Formula; Symmetry; System; Functional; Remark; Result; measured
Sc5Ga3N8; P4mm; -; r2SCAN+D3(BJ)-ATM; -; formation energy -1.45 eV per atom; -
magnesium boron nitride (Mg3BN3); P63/mmc; -; GLLB-SC; -; theoretical smallest direct gap 3.460 eV; -
CoNi2; I4/mmm; +1% biaxial strain parallel to (001); r2SCAN+SOC; -; "density of states within about 0.2 eV of the Fermi level 0.852 states/eV per atom; largest spin moment on one atom 1.944 μB; largest orbital moment on one atom, in size 0.085 μB"; -
InScCu2O2Te2; P4mm; at a pressure of 10 GPa; PBEsol; without LO-TO splitting; highest zone-center phonon 547 cm⁻¹; -
Mg2AuZn3; R-3m; -; LDA; -; density of states within about 0.2 eV of the Fermi level 0.252 states/eV per atom; -
GeSi7; Cmm2; -; PET-OMAD-S (machine-learned potential); -; elastic Debye temperature 444.6 K; -
HfZrTaCu; I4/mmm; -; HISS; -; theoretical band gap 0.00 eV; -
As2S2Se; R-3m; -; r2SCAN+D3(BJ); -; hole mass (harmonic mean over directions) 0.446 m_e; -
potassium dichloroiodate (KICl2); R-3m; with the lattice vectors of RbICl2; r2SCAN; -; theoretical smallest direct gap 2.654 eV; -
Ag2ZnSiSe2S2; C2; -; r2SCAN+D3(BJ)-ATM; -; "mean electronic relative permittivity 6.465; long-wavelength refractive index (mean over directions) 2.543"; -
In3GaP4; Amm2; on the lattice of In3GaAs4; r2SCAN; -; "mean distance to the nearest neighbour 2.548 Å; mean distance from the P site to its 4 nearest neighbours 2.600 Å"; -
monoclinic GeAs; C2/m; -; r2SCAN+D3(BJ); -; volume 23.5 Å³ per atom; -
BeZnTeSe; Cc; -; PBEsol+D3; doubtful: it includes the strain energy of another functional's geometry; energy of mixing from BeZnTe2 and BeZnSe2 in the I-42d structure 16.60 meV/atom; -
BeMg3SeTe2S; Cm; -; PBEsol; -; "hole mass (harmonic mean over directions) 0.568 m_e; highest zone-centre vibration of the computed cell 447.5 cm⁻¹"; -
LaPt2Cd2; I4/mmm; -; MS-PBEl; -; density of states within about 0.2 eV of the Fermi level 0.476 states/eV per atom; -
NaBaTeF; P4/nmm; -; r2SCAN; without LO-TO splitting; highest zone-center phonon 263 cm⁻¹; -
MgTa2O6; P42/mnm; -; HSE06; -; volume 11.4 Å³ per atom; volume = 11.38 Å³/atom (diffraction)
GaAl4As5; Imm2; -; N12; -; volume 22.3 Å³ per atom; -
Mn2CoAl; F-43m; -0.5% uniaxial strain along [001]; MACE-MPA-0 (machine-learned potential); -; volume 11.7 Å³ per atom; -
Pd2Al; I4/mmm; -; MACE-MPA-0 (machine-learned potential); -; lowest optical phonon at the zone centre (negative if imaginary) 94.24 cm⁻¹; -
AuAgCl6; R-3; -; HSE06; -; theoretical smallest direct gap 1.589 eV; -
In2Ga2BNP4; Cm; -; PBEsol; -; volume 18.0 Å³ per atom; -
BaZn2GaSi; I4mm; -; TM; doubtful: the cell isn't fully relaxed; volume 20.3 Å³ per atom; -
Zr2P2TeSe; Imm2; -; PBEsol; -; volume 19.8 Å³ per atom; -
HfPdGa; P-6m2; -; PET-OMat-S (machine-learned potential); -; "elastic constant C44 41.73 GPa; highest zone-centre vibration of the computed cell 218.8 cm⁻¹; Poisson's ratio (Hill average) 0.339; longitudinal speed of sound in a polycrystal 4.026 km/s; transverse speed of sound in a polycrystal 1.989 km/s; elastic Debye temperature 257.4 K"; -
Na2AgAsS4; I-4; -; rev-vdW-DF2; -; formation energy -0.60 eV per atom; -
Sc2GaAl3P6; P31m; -; HSE06; -; theoretical band gap 2.59 eV; -
SiSn; Pmma; +2.4% biaxial strain parallel to (001); HSE06; -; "theoretical smallest direct gap 0.221 eV; energy relative to the unstrained cell 11.11 meV/atom; mean in-plane stress, positive in tension 2.613 GPa"; -
Hf2NbAl; P4/mmm; -; rev-vdW-DF2; -; volume 19.0 Å³ per atom; -
Ga3BP4; Pmm2; -; PBEsol; -; volume 17.7 Å³ per atom; -
Cd3MnSe4; R3m; -; r2SCAN+rVV10; not the ground state; magnetic moment 0.62 μB per atom; -
FeSi; Pm-3m; -; MS-PBEl; -; volume 10.2 Å³ per atom; -